Pb3UO6 (Pnma): theory against experiment

Volume. Calculations give 17.62 Å³/atom with r²SCAN. Experiment gives 17.39 Å³/atom (diffraction).